Simulation summary

compound & symmetry & case & functional & remark & result & measured \\
\hline
MgCdZnO3 & P3m1, #156 & at 10 GPa & r2SCAN meta-GGA & - & ΔV/V0 -6.825 % & - \\
CaMn2P2 & P-3m1, #164 & -0.75% uniaxial strain along [0001] & HSE06 hybrid DFT & - & highest spin moment of any atom 4.517 Bohr magnetons & unstrained CaMn2P2 (P-3m1): ordered moment 4.2 μB (single crystal, for Mn, 6 K, single-crystal neutron diffraction) \\
Rh2PtNiAl4 & R-3m, #166 & +3% shear strain between [1-100] and [0001] & DFT-LDA & - & DOS within ~0.2 eV of EF 0.542 states/eV per atom & - \\
CdIn2GeO6 & R-3 & - & PET-MAD-S 1.6 (machine-learned potential) & - & mean atomic volume 12.1 Å^3/atom & - \\
Te4SbAs3I4 & Cm, #8 & - & DD-PBE0 & - & calculated bandgap energy 1.16 eV & - \\
GaP & P63/mmc & - & HSE06 hybrid DFT & doubtful: it includes the strain energy of another functional's geometry & heat of formation 0.03 eV/atom & GaP (zincblende, F-43m): formation enthalpy -102.5 kJ/mol (300 K) \\
RhAgTe4 & P2/m, #10 & - & DFT (PBEsol) & - & mean atomic volume 25.2 Å^3/atom & - \\
L12 CrPd3 & - & - & r2SCAN meta-GGA & not the ground state; without LO-TO splitting & highest-frequency Γ mode without LO–TO splitting 218 cm⁻¹ & - \\